Relaxed structures from a DFT study of interstitial Fe in InN (P63mc)

They can include metastable forms and reference structures, such as a clean host or a free molecule. Learned potentials proposed many of the starting structures, and made any amorphous part.

A periodic cell (FeIn36N36, charge +2, net moment 4 μB), relaxed in HSE06 with forces of up to 0.15 eV/Å left:
73
Lattice="10.6423 0 0 5.3212 9.2165 0 0 0 11.4437" pbc="T T T"
Fe 5.317 9.209 1.726
N 10.647 1.922 2.12
N 3.588 2.068 2.128
N 7.059 2.069 2.128
N 5.325 5.072 2.127
N 8.867 5.115 2.139
N 12.422 5.115 2.139
N 10.644 8.193 2.139
N 14.293 8.248 2.12
N 6.992 8.253 2.121
In 5.323 1.021 2.845
In 3.549 4.094 2.845
In 7.098 4.094 2.846
In 10.643 4.092 2.815
In 8.869 7.165 2.815
In 12.418 7.166 2.816
In 1.954 1.123 3.015
In 8.69 1.126 3.019
In 5.324 6.956 3.02
N 5.329 1.03 5.004
N 3.559 4.098 5.004
N 7.098 4.097 5.006
N 10.65 4.087 4.97
N 8.865 7.177 4.97
N 12.434 7.178 4.971
N 1.8 1.039 5.106
N 8.855 1.039 5.108
N 5.329 7.147 5.108
In 10.65 2.074 5.738
In 8.876 5.124 5.679
In 12.424 5.124 5.678
In 7.121 8.186 5.737
In 10.65 8.197 5.679
In 14.18 8.186 5.738
In 3.593 2.074 5.758
In 7.063 2.074 5.761
In 5.329 5.078 5.762
N 8.867 5.116 7.844
N 12.42 5.116 7.844
N 10.643 8.193 7.844
N 3.564 2.054 7.898
N 7.08 2.054 7.901
N 10.644 2.055 7.889
N 5.322 5.099 7.901
N 7.105 8.185 7.889
N 14.182 8.185 7.891
In 1.786 1.028 8.527
In 8.858 1.028 8.527
In 10.643 4.115 8.535
In 5.323 7.153 8.527
In 8.888 7.155 8.535
In 12.397 7.155 8.534
In 5.322 1.011 8.575
In 3.539 4.099 8.575
In 7.105 4.099 8.575
N 1.794 1.033 10.7
N 5.33 1.024 10.74
N 8.867 1.032 10.701
N 3.554 4.1 10.74
N 7.105 4.099 10.74
N 10.649 4.127 10.714
N 5.33 7.16 10.701
N 8.901 7.155 10.714
N 12.397 7.154 10.713
In 10.652 2.089 11.278
In 7.138 8.177 11.277
In 14.16 8.173 11.272
In 3.558 2.052 11.397
In 7.103 2.051 11.397
In 5.33 5.123 11.396
In 8.869 5.118 11.41
In 12.43 5.118 11.41
In 10.649 8.203 11.409

A periodic cell (FeIn36N36, charge +1, net moment 3 μB), relaxed in HSE06 with forces of up to 0.19 eV/Å left:
73
Lattice="10.6423 0 0 5.3212 9.2165 0 0 0 11.4437" pbc="T T T"
Fe 0 -0.001 1.716
N 10.65 1.918 2.119
N 3.594 2.071 2.126
N 7.056 2.072 2.126
N 5.325 5.069 2.125
N 8.866 5.114 2.139
N 12.425 5.115 2.14
N 10.646 8.197 2.14
N 6.987 8.259 2.115
N 14.3 8.251 2.119
In 5.324 1.022 2.847
In 3.551 4.094 2.847
In 7.097 4.094 2.849
In 10.645 4.094 2.817
In 8.871 7.165 2.815
In 12.418 7.165 2.817
In 1.962 1.13 3.015
In 8.685 1.129 3.019
In 5.324 6.951 3.019
N 5.328 1.029 5.006
N 3.558 4.095 5.006
N 7.097 4.094 5.008
N 10.649 4.082 4.973
N 8.862 7.176 4.972
N 12.435 7.176 4.973
N 1.799 1.034 5.104
N 8.856 1.035 5.107
N 5.329 7.146 5.108
In 10.65 2.07 5.74
In 8.876 5.121 5.677
In 12.424 5.121 5.676
In 7.121 8.183 5.743
In 10.65 8.194 5.676
In 14.18 8.183 5.741
In 3.592 2.07 5.756
In 7.065 2.071 5.758
In 5.328 5.077 5.758
N 8.868 5.117 7.844
N 12.421 5.117 7.843
N 10.644 8.193 7.844
N 3.563 2.055 7.897
N 7.083 2.054 7.9
N 10.644 2.056 7.891
N 5.323 5.102 7.899
N 7.105 8.185 7.894
N 14.182 8.185 7.892
In 1.785 1.028 8.527
In 8.86 1.028 8.528
In 10.643 4.115 8.538
In 5.322 7.154 8.527
In 8.889 7.155 8.538
In 12.398 7.155 8.538
In 5.322 1.012 8.572
In 3.54 4.099 8.574
In 7.104 4.099 8.573
N 1.79 1.033 10.7
N 5.327 1.024 10.737
N 8.866 1.033 10.703
N 3.551 4.1 10.738
N 7.102 4.099 10.736
N 10.647 4.132 10.716
N 5.327 7.16 10.7
N 8.903 7.154 10.716
N 12.393 7.154 10.716
In 10.651 2.095 11.274
In 7.139 8.175 11.273
In 14.157 8.173 11.27
In 3.556 2.052 11.397
In 7.1 2.052 11.397
In 5.328 5.122 11.396
In 8.866 5.118 11.413
In 12.43 5.118 11.413
In 10.649 8.205 11.414

A periodic cell (FeIn36N36, charge +4, net moment 2 μB), relaxed in HSE06:
73
Lattice="10.6423 0 0 5.3212 9.2165 0 0 0 11.4437" pbc="T T T"
Fe 5.315 9.204 1.823
N 10.642 1.732 2.066
N 3.583 2.064 2.111
N 7.061 2.07 2.111
N 5.327 5.072 2.11
N 8.865 5.114 2.131
N 12.433 5.112 2.129
N 10.649 8.204 2.129
N 6.827 8.341 2.075
N 14.445 8.336 2.078
In 5.323 1.035 2.847
In 3.561 4.086 2.848
In 7.092 4.09 2.849
In 10.647 4.188 2.863
In 8.956 7.12 2.863
In 12.35 7.125 2.86
In 2.005 1.156 3.075
In 8.635 1.163 3.079
In 5.327 6.886 3.082
N 5.327 1.031 4.995
N 3.559 4.097 4.996
N 7.098 4.098 4.999
N 10.649 4.087 4.976
N 8.861 7.18 4.976
N 12.435 7.179 4.974
N 1.797 1.039 5.125
N 8.854 1.04 5.127
N 5.327 7.146 5.129
In 8.859 5.116 5.704
In 12.44 5.116 5.703
In 10.65 8.216 5.703
In 3.604 2.081 5.774
In 7.048 2.083 5.777
In 10.648 2.075 5.761
In 5.328 5.062 5.779
In 7.118 8.187 5.76
In 14.178 8.187 5.76
N 3.57 2.058 7.899
N 7.072 2.06 7.901
N 10.643 2.061 7.899
N 5.323 5.091 7.903
N 8.869 5.117 7.854
N 12.419 5.115 7.853
N 7.109 8.182 7.899
N 10.642 8.192 7.852
N 14.177 8.182 7.899
In 1.795 1.034 8.504
In 8.848 1.034 8.504
In 10.643 4.121 8.537
In 5.322 7.142 8.504
In 8.893 7.152 8.536
In 12.392 7.151 8.534
In 5.322 1.014 8.578
In 3.541 4.097 8.579
In 7.105 4.099 8.58
N 1.799 1.034 10.678
N 5.33 1.023 10.742
N 8.86 1.034 10.678
N 3.554 4.099 10.742
N 7.107 4.1 10.743
N 10.651 4.116 10.732
N 5.329 7.152 10.679
N 8.894 7.16 10.73
N 12.405 7.159 10.726
In 10.65 2.061 11.181
In 7.115 8.187 11.18
In 14.182 8.185 11.176
In 3.558 2.051 11.37
In 7.101 2.052 11.371
In 5.33 5.12 11.371
In 8.868 5.117 11.39
In 12.435 5.116 11.386
In 10.65 8.207 11.385

A periodic cell (FeIn36N36, net moment 2 μB), relaxed in HSE06 with forces of up to 0.16 eV/Å left:
73
Lattice="10.6423 0 0 5.3212 9.2165 0 0 0 11.4437" pbc="T T T"
Fe 5.318 9.015 1.789
N 10.648 1.986 2.143
N 3.585 2.076 2.135
N 7.065 2.075 2.134
N 5.325 5.087 2.134
N 8.869 5.127 2.138
N 12.421 5.127 2.138
N 10.644 8.201 2.139
N 7.085 8.266 2.099
N 14.202 8.258 2.103
In 5.324 1.026 2.841
In 3.543 4.1 2.838
In 7.104 4.1 2.84
In 10.644 4.096 2.815
In 8.867 7.177 2.809
In 12.417 7.177 2.811
In 1.898 1.133 2.971
In 8.75 1.135 2.975
In 5.321 6.963 3.056
N 5.327 1.032 5.004
N 3.553 4.1 5.001
N 7.101 4.099 5.004
N 10.649 4.103 4.98
N 8.867 7.179 4.974
N 12.43 7.179 4.975
N 1.798 1.046 5.085
N 8.857 1.045 5.088
N 5.327 7.137 5.145
In 3.584 2.071 5.742
In 7.072 2.071 5.744
In 10.65 2.079 5.72
In 8.877 5.13 5.685
In 12.422 5.13 5.685
In 7.125 8.2 5.726
In 10.649 8.197 5.68
In 14.173 8.2 5.728
In 5.328 5.063 5.761
N 10.645 8.194 7.848
N 3.565 2.055 7.888
N 7.082 2.054 7.889
N 10.646 2.058 7.87
N 5.324 5.086 7.896
N 8.87 5.116 7.853
N 12.42 5.116 7.853
N 7.109 8.192 7.878
N 14.181 8.192 7.881
In 1.78 1.034 8.529
In 8.867 1.035 8.529
In 5.324 7.149 8.5
In 8.885 7.158 8.543
In 12.403 7.158 8.542
In 5.323 1.014 8.573
In 3.539 4.095 8.581
In 7.108 4.094 8.581
In 10.644 4.104 8.553
N 5.329 7.135 10.649
N 1.794 1.04 10.687
N 5.328 1.023 10.737
N 8.862 1.039 10.687
N 3.551 4.096 10.743
N 7.103 4.095 10.743
N 10.648 4.096 10.725
N 8.891 7.158 10.714
N 12.406 7.158 10.714
In 7.111 8.187 11.293
In 14.188 8.184 11.29
In 3.553 2.046 11.406
In 7.105 2.045 11.406
In 10.65 2.044 11.37
In 5.328 5.127 11.398
In 8.877 5.116 11.411
In 12.421 5.116 11.411
In 10.649 8.198 11.412

A periodic cell (FeIn36N36, charge +4, net moment 4 μB), relaxed in HSE06 with forces of up to 0.15 eV/Å left:
73
Lattice="10.6423 0 0 5.3212 9.2165 0 0 0 11.4437" pbc="T T T"
Fe 10.642 0.001 1.54
N 10.647 1.856 2.107
N 3.586 2.067 2.137
N 7.061 2.069 2.136
N 5.326 5.074 2.136
N 8.861 5.11 2.145
N 12.429 5.113 2.144
N 10.643 8.202 2.142
N 6.933 8.29 2.106
N 14.352 8.283 2.107
In 10.646 4.103 2.823
In 8.88 7.16 2.82
In 12.403 7.16 2.825
In 5.323 1.03 2.855
In 3.556 4.09 2.856
In 7.09 4.089 2.859
In 1.958 1.126 3.02
In 8.686 1.125 3.022
In 5.323 6.957 3.019
N 5.33 1.036 5.014
N 3.564 4.095 5.015
N 7.095 4.094 5.019
N 10.65 4.078 4.974
N 8.856 7.183 4.969
N 12.442 7.181 4.973
N 1.797 1.036 5.108
N 8.862 1.035 5.108
N 5.329 7.153 5.107
In 10.651 2.067 5.746
In 8.875 5.124 5.662
In 12.43 5.123 5.664
In 7.116 8.187 5.745
In 10.651 8.2 5.663
In 14.184 8.187 5.745
In 3.591 2.071 5.758
In 7.07 2.069 5.76
In 5.33 5.085 5.76
N 8.867 5.117 7.83
N 12.423 5.116 7.831
N 10.644 8.196 7.831
N 3.56 2.051 7.907
N 7.091 2.051 7.909
N 10.644 2.057 7.907
N 5.324 5.108 7.909
N 7.105 8.185 7.906
N 14.182 8.185 7.905
In 1.782 1.025 8.539
In 8.86 1.021 8.544
In 10.641 4.122 8.529
In 8.893 7.15 8.528
In 12.386 7.148 8.527
In 5.318 7.155 8.543
In 5.318 1.008 8.582
In 3.535 4.094 8.583
In 7.101 4.095 8.583
N 1.77 1.019 10.736
N 5.328 1.025 10.739
N 8.891 1.017 10.743
N 3.553 4.098 10.74
N 7.103 4.097 10.739
N 10.647 4.16 10.704
N 8.926 7.139 10.702
N 12.369 7.139 10.702
N 5.328 7.182 10.738
In 10.653 2.149 11.226
In 7.186 8.147 11.228
In 14.11 8.142 11.231
In 3.56 2.053 11.415
In 7.099 2.052 11.415
In 5.329 5.117 11.415
In 8.863 5.117 11.424
In 12.437 5.117 11.421
In 10.65 8.211 11.42

A periodic cell (FeIn36N36, net moment 4 μB), relaxed in HSE06 with forces of up to 0.17 eV/Å left:
73
Lattice="10.6423 0 0 5.3212 9.2165 0 0 0 11.4437" pbc="T T T"
Fe 5.322 9.215 1.71
N 10.65 1.922 2.118
N 3.595 2.073 2.126
N 7.057 2.074 2.124
N 5.326 5.071 2.124
N 8.867 5.116 2.14
N 12.425 5.117 2.14
N 10.647 8.198 2.14
N 6.99 8.26 2.115
N 14.301 8.254 2.12
In 5.325 1.022 2.847
In 3.551 4.096 2.846
In 7.098 4.095 2.848
In 10.646 4.093 2.817
In 8.869 7.167 2.815
In 12.42 7.167 2.817
In 1.96 1.131 3.016
In 8.689 1.132 3.018
In 5.325 6.952 3.018
N 5.327 1.027 5.007
N 3.557 4.093 5.006
N 7.096 4.092 5.008
N 10.647 4.08 4.974
N 8.861 7.174 4.973
N 12.433 7.174 4.973
N 1.797 1.032 5.106
N 8.856 1.033 5.109
N 5.327 7.143 5.11
In 10.65 2.068 5.742
In 8.876 5.12 5.675
In 12.422 5.12 5.675
In 7.121 8.181 5.742
In 10.65 8.191 5.676
In 14.178 8.181 5.74
In 3.591 2.068 5.755
In 7.065 2.068 5.758
In 5.328 5.075 5.758
N 8.87 5.118 7.843
N 12.423 5.118 7.843
N 10.646 8.195 7.844
N 3.566 2.056 7.897
N 7.084 2.055 7.9
N 10.646 2.058 7.894
N 5.324 5.102 7.899
N 7.108 8.186 7.894
N 14.185 8.186 7.893
In 1.787 1.028 8.527
In 8.861 1.028 8.528
In 10.645 4.116 8.538
In 5.323 7.154 8.527
In 8.89 7.155 8.538
In 12.4 7.156 8.537
In 5.323 1.012 8.573
In 3.541 4.099 8.574
In 7.106 4.099 8.573
N 1.789 1.033 10.699
N 5.325 1.023 10.735
N 8.863 1.033 10.701
N 3.549 4.1 10.737
N 7.101 4.099 10.735
N 10.645 4.133 10.715
N 5.325 7.159 10.698
N 8.901 7.154 10.715
N 12.391 7.154 10.715
In 10.649 2.096 11.275
In 7.138 8.174 11.274
In 14.156 8.173 11.273
In 3.556 2.052 11.399
In 7.097 2.052 11.397
In 5.327 5.121 11.397
In 8.865 5.119 11.416
In 12.429 5.119 11.415
In 10.648 8.204 11.415

A periodic cell (FeIn36N36, charge +3, net moment 5 μB), relaxed in DD-RSH-CAM with forces of up to 0.20 eV/Å left:
73
Lattice="10.6423 0 0 5.3212 9.2165 0 0 0 11.4437" pbc="T T T"
Fe 15.956 9.212 1.5
N 10.646 1.855 2.095
N 3.585 2.066 2.139
N 7.06 2.068 2.139
N 5.324 5.074 2.138
N 8.863 5.114 2.143
N 12.424 5.113 2.142
N 10.643 8.197 2.142
N 6.93 8.288 2.094
N 14.35 8.281 2.098
In 10.642 4.094 2.821
In 8.87 7.165 2.82
In 12.414 7.164 2.822
In 5.322 1.027 2.861
In 3.553 4.091 2.861
In 7.092 4.091 2.864
In 1.952 1.123 3.028
In 8.688 1.125 3.032
In 5.322 6.958 3.031
N 5.329 1.036 5.016
N 3.564 4.095 5.016
N 7.094 4.094 5.02
N 10.65 4.08 4.968
N 8.857 7.182 4.967
N 12.441 7.182 4.968
N 1.796 1.036 5.116
N 8.859 1.037 5.118
N 5.328 7.15 5.117
In 8.873 5.123 5.669
In 12.428 5.122 5.669
In 10.649 8.201 5.669
In 3.59 2.071 5.771
In 7.067 2.071 5.775
In 10.649 2.071 5.753
In 5.328 5.082 5.774
In 7.117 8.187 5.752
In 14.182 8.187 5.753
N 8.862 5.113 7.832
N 12.425 5.112 7.832
N 10.643 8.199 7.832
N 7.088 2.05 7.922
N 3.558 2.05 7.918
N 10.644 2.056 7.912
N 5.323 5.106 7.922
N 7.105 8.184 7.912
N 14.182 8.184 7.914
In 1.784 1.026 8.537
In 8.864 1.026 8.541
In 10.643 4.131 8.507
In 8.902 7.147 8.508
In 12.385 7.147 8.505
In 5.323 7.156 8.539
In 5.322 1.01 8.579
In 3.538 4.099 8.578
In 7.107 4.099 8.579
N 1.765 1.015 10.745
N 5.332 1.027 10.747
N 3.557 4.099 10.746
N 7.104 4.097 10.746
N 10.649 4.179 10.69
N 8.944 7.13 10.691
N 12.354 7.13 10.688
N 8.903 1.013 10.754
N 5.33 7.194 10.75
In 10.656 2.175 11.216
In 7.211 8.135 11.215
In 14.087 8.129 11.211
In 3.56 2.053 11.414
In 7.103 2.052 11.415
In 5.33 5.118 11.414
In 8.863 5.115 11.417
In 12.438 5.114 11.416
In 10.65 8.211 11.416

A periodic cell (FeIn36N36, charge +2, net moment 4 μB), relaxed in DD-RSH-CAM:
73
Lattice="10.6423 0 0 5.3212 9.2165 0 0 0 11.4437" pbc="T T T"
Fe 5.319 9.211 1.653
N 10.646 1.939 2.116
N 3.59 2.069 2.132
N 7.055 2.07 2.132
N 5.324 5.069 2.132
N 8.866 5.115 2.14
N 12.42 5.115 2.14
N 7.006 8.244 2.116
N 10.643 8.192 2.14
N 14.279 8.24 2.116
In 5.322 1.022 2.846
In 3.548 4.093 2.847
In 7.096 4.094 2.848
In 10.643 4.088 2.818
In 8.865 7.168 2.818
In 12.42 7.167 2.82
In 1.951 1.122 3.011
In 8.692 1.123 3.014
In 5.322 6.96 3.015
N 5.329 1.032 5.006
N 3.56 4.097 5.008
N 7.098 4.097 5.01
N 10.65 4.087 4.976
N 8.865 7.178 4.975
N 12.436 7.178 4.977
N 1.799 1.038 5.106
N 8.858 1.038 5.107
N 5.329 7.149 5.107
In 10.65 2.071 5.74
In 8.874 5.123 5.676
In 12.426 5.123 5.675
In 7.119 8.187 5.74
In 10.65 8.199 5.675
In 14.181 8.187 5.741
In 3.59 2.072 5.758
In 7.067 2.072 5.76
In 5.328 5.082 5.761
N 8.866 5.114 7.841
N 12.421 5.114 7.841
N 10.643 8.194 7.84
N 3.562 2.052 7.902
N 7.083 2.052 7.904
N 10.643 2.054 7.895
N 5.323 5.102 7.904
N 7.104 8.185 7.896
N 14.183 8.184 7.897
In 1.785 1.027 8.537
In 8.861 1.027 8.539
In 10.643 4.119 8.525
In 5.323 7.155 8.539
In 8.892 7.153 8.524
In 12.394 7.152 8.523
In 5.322 1.011 8.575
In 3.54 4.098 8.575
In 7.105 4.098 8.576
N 1.789 1.03 10.716
N 5.33 1.022 10.741
N 8.873 1.029 10.718
N 3.552 4.101 10.741
N 7.106 4.1 10.742
N 10.649 4.139 10.703
N 8.912 7.149 10.702
N 12.387 7.149 10.701
N 5.33 7.167 10.719
In 10.652 2.115 11.272
In 7.161 8.164 11.271
In 14.138 8.161 11.267
In 3.559 2.053 11.402
In 7.101 2.052 11.402
In 5.329 5.121 11.402
In 8.87 5.119 11.412
In 12.429 5.119 11.412
In 10.649 8.201 11.411

A periodic cell (FeIn36N36, charge +1, net moment 3 μB), relaxed in DD-RSH-CAM with forces of up to 0.18 eV/Å left:
73
Lattice="10.6423 0 0 5.3212 9.2165 0 0 0 11.4437" pbc="T T T"
Fe 5.321 9.215 1.668
N 10.649 1.935 2.115
N 3.592 2.071 2.133
N 7.055 2.072 2.132
N 5.325 5.069 2.132
N 8.868 5.116 2.139
N 12.421 5.117 2.14
N 7.002 8.249 2.112
N 10.645 8.193 2.14
N 14.287 8.244 2.115
In 5.323 1.021 2.848
In 3.549 4.095 2.848
In 7.098 4.095 2.849
In 10.644 4.089 2.817
In 8.866 7.168 2.816
In 12.421 7.168 2.818
In 1.954 1.124 3.014
In 8.691 1.126 3.015
In 5.324 6.958 3.015
N 5.327 1.031 5.008
N 3.558 4.095 5.008
N 7.096 4.094 5.011
N 10.648 4.086 4.974
N 8.864 7.176 4.973
N 12.432 7.176 4.975
N 1.799 1.036 5.107
N 8.855 1.037 5.107
N 5.327 7.145 5.107
In 10.649 2.071 5.737
In 8.874 5.122 5.677
In 12.424 5.122 5.677
In 7.119 8.183 5.737
In 10.649 8.196 5.676
In 14.179 8.184 5.737
In 3.59 2.071 5.76
In 7.065 2.071 5.762
In 5.328 5.08 5.763
N 8.866 5.115 7.842
N 12.424 5.115 7.842
N 10.644 8.196 7.842
N 3.564 2.054 7.903
N 7.084 2.053 7.905
N 10.645 2.055 7.893
N 5.324 5.102 7.905
N 7.106 8.186 7.893
N 14.184 8.185 7.894
In 1.786 1.027 8.535
In 8.861 1.027 8.535
In 10.644 4.119 8.526
In 5.324 7.154 8.535
In 8.893 7.153 8.526
In 12.396 7.153 8.525
In 5.323 1.011 8.576
In 3.541 4.098 8.576
In 7.106 4.098 8.577
N 1.787 1.03 10.712
N 5.328 1.022 10.741
N 8.87 1.029 10.713
N 3.55 4.101 10.741
N 7.104 4.1 10.741
N 10.648 4.14 10.703
N 8.911 7.149 10.703
N 5.328 7.165 10.712
N 12.387 7.15 10.703
In 10.651 2.114 11.271
In 7.157 8.165 11.27
In 14.141 8.163 11.268
In 3.557 2.053 11.403
In 7.1 2.052 11.403
In 5.328 5.121 11.403
In 8.869 5.119 11.413
In 12.428 5.12 11.413
In 10.649 8.202 11.413

A periodic cell (FeIn36N36, charge +4, net moment 2 μB), relaxed in DD-RSH-CAM with forces of up to 0.15 eV/Å left:
73
Lattice="10.6423 0 0 5.3212 9.2165 0 0 0 11.4437" pbc="T T T"
Fe 5.323 9.205 1.598
N 10.648 1.92 2.116
N 3.589 2.069 2.14
N 7.06 2.07 2.139
N 5.325 5.075 2.139
N 8.867 5.117 2.144
N 12.422 5.118 2.143
N 10.646 8.194 2.141
N 14.275 8.238 2.115
N 7.002 8.251 2.116
In 5.324 1.022 2.845
In 3.551 4.093 2.845
In 7.097 4.093 2.847
In 10.645 4.086 2.81
In 8.863 7.173 2.813
In 12.421 7.17 2.818
In 1.938 1.11 3.005
In 8.702 1.101 3.006
In 5.31 6.976 3.011
N 5.33 1.033 5.011
N 3.561 4.098 5.011
N 7.098 4.098 5.014
N 10.65 4.083 4.973
N 8.864 7.178 4.975
N 12.436 7.178 4.978
N 1.798 1.037 5.108
N 8.86 1.036 5.107
N 5.329 7.153 5.108
In 3.589 2.07 5.747
In 7.071 2.069 5.748
In 10.649 2.067 5.737
In 8.878 5.123 5.662
In 12.426 5.122 5.665
In 7.118 8.187 5.736
In 10.65 8.196 5.665
In 14.182 8.187 5.737
In 5.33 5.087 5.752
N 8.866 5.115 7.833
N 12.423 5.115 7.834
N 10.644 8.198 7.834
N 3.564 2.055 7.898
N 7.086 2.054 7.9
N 10.644 2.055 7.9
N 5.323 5.108 7.904
N 7.104 8.186 7.899
N 14.182 8.186 7.899
In 1.785 1.026 8.545
In 10.641 4.116 8.529
In 8.889 7.151 8.526
In 12.39 7.151 8.527
In 5.32 1.01 8.582
In 8.859 1.023 8.551
In 3.538 4.095 8.583
In 7.101 4.095 8.583
In 5.319 7.159 8.554
N 1.788 1.031 10.721
N 5.33 1.024 10.742
N 8.875 1.026 10.728
N 3.554 4.103 10.742
N 7.102 4.101 10.741
N 10.647 4.148 10.697
N 8.92 7.142 10.695
N 12.377 7.143 10.695
N 5.328 7.178 10.735
In 10.654 2.129 11.269
In 7.178 8.161 11.27
In 14.119 8.155 11.275
In 3.56 2.054 11.416
In 7.104 2.052 11.417
In 5.331 5.129 11.415
In 8.87 5.119 11.42
In 12.43 5.119 11.418
In 10.65 8.2 11.416

A periodic cell (FeIn36N36, net moment 2 μB), relaxed in DD-RSH-CAM with forces of up to 0.20 eV/Å left:
73
Lattice="10.6423 0 0 5.3212 9.2165 0 0 0 11.4437" pbc="T T T"
Fe 5.319 9.02 1.761
N 10.648 1.982 2.146
N 3.591 2.08 2.132
N 7.058 2.079 2.131
N 5.325 5.074 2.132
N 8.868 5.129 2.135
N 12.421 5.13 2.136
N 10.643 8.205 2.135
N 7.082 8.265 2.109
N 14.207 8.257 2.111
In 5.324 1.028 2.843
In 3.54 4.1 2.84
In 7.107 4.1 2.842
In 10.643 4.098 2.814
In 8.873 7.178 2.809
In 12.411 7.178 2.81
In 1.912 1.144 2.982
In 8.735 1.145 2.985
In 5.321 6.939 3.071
N 5.328 1.033 5.005
N 3.552 4.101 5.002
N 7.102 4.099 5.005
N 10.649 4.103 4.978
N 8.865 7.18 4.973
N 12.432 7.181 4.973
N 1.8 1.048 5.094
N 8.855 1.047 5.096
N 5.326 7.13 5.159
In 3.587 2.073 5.746
In 7.069 2.073 5.748
In 10.649 2.082 5.722
In 8.877 5.13 5.683
In 12.42 5.131 5.684
In 7.125 8.2 5.73
In 10.649 8.197 5.678
In 14.173 8.2 5.732
In 5.328 5.056 5.768
N 10.644 8.195 7.845
N 3.566 2.055 7.891
N 7.081 2.054 7.892
N 10.646 2.058 7.871
N 5.323 5.085 7.901
N 8.87 5.116 7.851
N 12.42 5.115 7.852
N 7.109 8.192 7.882
N 14.181 8.191 7.884
In 1.781 1.034 8.529
In 8.866 1.035 8.527
In 10.644 4.105 8.549
In 5.324 7.148 8.503
In 8.886 7.157 8.539
In 12.401 7.157 8.537
In 5.323 1.013 8.572
In 3.538 4.095 8.581
In 7.109 4.095 8.58
N 1.798 1.041 10.688
N 5.328 1.024 10.736
N 8.858 1.04 10.685
N 3.551 4.097 10.744
N 7.103 4.095 10.742
N 10.649 4.099 10.72
N 5.329 7.135 10.654
N 8.899 7.154 10.71
N 12.399 7.154 10.708
In 7.124 8.181 11.283
In 14.176 8.179 11.278
In 3.555 2.048 11.403
In 7.103 2.047 11.403
In 10.65 2.051 11.36
In 5.329 5.125 11.396
In 8.877 5.115 11.408
In 12.42 5.116 11.409
In 10.649 8.2 11.409

A periodic cell (FeIn36N36, net moment 4 μB), relaxed in DD-RSH-CAM with forces of up to 0.15 eV/Å left:
73
Lattice="10.6423 0 0 5.3212 9.2165 0 0 0 11.4437" pbc="T T T"
Fe 5.322 9.211 1.613
N 10.649 1.927 2.112
N 3.592 2.069 2.133
N 7.059 2.07 2.132
N 5.326 5.073 2.13
N 8.869 5.114 2.142
N 12.423 5.115 2.143
N 7.001 8.245 2.115
N 10.647 8.193 2.144
N 14.292 8.242 2.119
In 5.325 1.02 2.849
In 3.553 4.093 2.848
In 7.096 4.093 2.849
In 10.645 4.089 2.82
In 8.861 7.169 2.817
In 12.429 7.169 2.818
In 1.941 1.119 3.007
In 8.709 1.12 3.007
In 5.326 6.976 3.004
N 5.326 1.028 5.009
N 3.557 4.093 5.008
N 7.094 4.093 5.011
N 10.647 4.079 4.977
N 8.861 7.175 4.977
N 12.433 7.175 4.978
N 1.793 1.031 5.106
N 8.858 1.032 5.107
N 5.326 7.151 5.104
In 10.648 2.066 5.746
In 8.873 5.119 5.671
In 12.424 5.119 5.672
In 7.118 8.183 5.743
In 10.649 8.193 5.672
In 14.18 8.184 5.743
In 3.587 2.067 5.753
In 7.067 2.067 5.755
In 5.327 5.082 5.756
N 8.867 5.117 7.838
N 12.425 5.117 7.838
N 10.646 8.198 7.838
N 3.564 2.057 7.9
N 7.086 2.056 7.902
N 10.646 2.057 7.903
N 5.325 5.105 7.902
N 7.106 8.189 7.902
N 14.185 8.189 7.903
In 1.788 1.03 8.542
In 8.86 1.03 8.544
In 10.645 4.122 8.525
In 5.324 7.156 8.539
In 8.895 7.153 8.523
In 12.394 7.153 8.523
In 5.323 1.012 8.573
In 3.541 4.1 8.576
In 7.106 4.1 8.576
N 1.782 1.029 10.722
N 5.326 1.023 10.738
N 8.871 1.028 10.724
N 3.549 4.101 10.74
N 7.101 4.101 10.74
N 10.646 4.145 10.701
N 8.914 7.146 10.7
N 12.379 7.147 10.7
N 5.326 7.171 10.721
In 10.65 2.124 11.279
In 7.165 8.16 11.269
In 14.131 8.159 11.269
In 3.558 2.053 11.407
In 7.097 2.053 11.407
In 5.327 5.125 11.405
In 8.866 5.119 11.419
In 12.429 5.119 11.418
In 10.648 8.204 11.419

A periodic cell (FeIn36N36, charge +4, net moment 4 μB), relaxed in DD-RSH-CAM with forces of up to 0.13 eV/Å left:
73
Lattice="10.6423 0 0 5.3212 9.2165 0 0 0 11.4437" pbc="T T T"
Fe 15.96 9.214 1.503
N 10.647 1.855 2.099
N 3.585 2.067 2.142
N 7.061 2.068 2.143
N 5.325 5.075 2.141
N 8.864 5.114 2.144
N 12.423 5.112 2.143
N 10.643 8.197 2.144
N 6.932 8.288 2.097
N 14.351 8.282 2.099
In 10.643 4.093 2.819
In 8.871 7.165 2.819
In 12.411 7.162 2.823
In 5.322 1.028 2.855
In 3.555 4.091 2.855
In 7.091 4.09 2.857
In 1.952 1.122 3.022
In 8.693 1.122 3.025
In 5.322 6.963 3.023
N 5.331 1.037 5.016
N 3.565 4.095 5.016
N 7.095 4.095 5.019
N 10.651 4.08 4.971
N 8.858 7.183 4.97
N 12.441 7.182 4.972
N 1.798 1.038 5.115
N 8.861 1.037 5.116
N 5.329 7.152 5.115
In 10.65 2.069 5.744
In 8.873 5.123 5.657
In 12.43 5.122 5.66
In 7.116 8.188 5.743
In 10.65 8.202 5.661
In 14.183 8.188 5.744
In 3.591 2.072 5.762
In 7.07 2.07 5.764
In 5.329 5.086 5.762
N 8.866 5.116 7.826
N 12.427 5.114 7.828
N 10.645 8.199 7.829
N 3.563 2.053 7.912
N 7.092 2.051 7.915
N 10.646 2.057 7.909
N 5.326 5.11 7.914
N 7.107 8.185 7.908
N 14.182 8.184 7.909
In 1.783 1.024 8.547
In 10.641 4.123 8.517
In 8.895 7.148 8.517
In 12.381 7.146 8.515
In 5.318 7.158 8.55
In 5.317 1.008 8.589
In 8.861 1.021 8.551
In 3.535 4.092 8.588
In 7.098 4.092 8.591
N 1.766 1.017 10.743
N 5.33 1.024 10.745
N 3.553 4.099 10.744
N 7.103 4.097 10.744
N 10.647 4.169 10.689
N 8.935 7.133 10.69
N 12.361 7.134 10.689
N 5.329 7.192 10.748
N 8.897 1.013 10.75
In 10.654 2.165 11.223
In 7.203 8.14 11.223
In 14.095 8.133 11.224
In 3.56 2.053 11.421
In 7.103 2.051 11.422
In 5.329 5.121 11.421
In 8.865 5.116 11.423
In 12.435 5.117 11.421
In 10.65 8.208 11.421
